DFT results

rhombohedral LaAlO3 by DFT (r2SCAN) => volume 10.9 Å³/atom; vs measured: volume = 10.85 Å³/atom (diffraction)
TlAsS2 (space group P21/c) by PBE+D3 (remark: D3 may have made this false) => volume 26.9 Å³/atom; vs measured: volume = 25.73 Å³/atom (diffraction)
hcp Y (space group P63/mmc) by DFT-PBE => isotropic shear modulus 26.4 GPa, isotropic Young's modulus 65.3 GPa, isotropic Poisson's ratio 0.236, elastic constant C11 77.2 GPa, elastic constant C12 25.0 GPa, elastic constant C13 21.4 GPa; vs measured: shear modulus = 25.8 GPa (hcp), Young's modulus = 63.5 GPa (CRC handbook value), Poisson's ratio = 0.27 (α), C11 = 77.9 GPa (295 K, measured values compiled by Hearmon), C12 = 28.5 GPa (hexagonal, single crystal, 298 K, adiabatic), C13 = 20 GPa
rhombohedral AgTaO3 (space group No. 161) by DFT (r2SCAN) => cohesive energy 6.07 eV per atom
CaI2 (space group No. 164), on the r2SCAN+rVV10 structure by B3LYP (remark: it relaxed far from the starting structure) => theoretical least direct gap 5.61 eV
beta-AgI (space group P63mc) by HSEsol => lattice constant a 4.593 Å, lattice constant c 7.489 Å; vs measured: a = 4.599, c = 7.524 Å (wurtzite, 298 K)
cubic CoSe2 (space group Pa-3) by PBE0 => theoretical least direct gap 1.09 eV
MnWO4 (space group No. 13) by DFT-PBE => electronic permittivity 7.66; vs measured: electronic permittivity = 5.59 (monoclinic wolframite-type, single crystal, along a, 10 K, polarized infrared reflectivity)
Zn2MoO4(TeO3) (space group No. 4) by PBE+U => lattice constant a 5.212 Å, lattice constant b 8.762 Å, lattice constant c 7.402 Å, cell angle β 100.90 degrees
α-Bi by PBE, Reuss's bound, as under hydrostatic pressure => bulk modulus 26 GPa; vs measured: bulk modulus = 32.5 GPa (trigonal, single crystal, 300 K, Reuss value from single-crystal elastic constants)
mullite-type Bi2Ga4O9 by HSE06+D3 => volume 12.7 Å³/atom; vs measured: volume = 12.96 Å³/atom (diffraction)
CsNbB2O6 (space group No. 31), on the r2SCAN structure by G0W0@r2SCAN => theoretical least direct gap 6.12 eV
KH (space group Fm-3m) by r2SCAN0 => theoretical band gap 5.46 eV
LuAg2 (space group No. 139) by hybrid DFT (HSE06) => volume 20.7 Å³/atom
KF (space group No. 225) by r2SCAN+rVV10 => volume 18.4 Å³/atom; vs measured: volume = 19.11 Å³/atom (diffraction)
ThOSe (space group P4/nmm), on the r2SCAN structure by r2SCANh => theoretical least direct gap 1.77 eV; vs measured: band gap = 1.65 eV (single crystal, single-crystal optical absorption)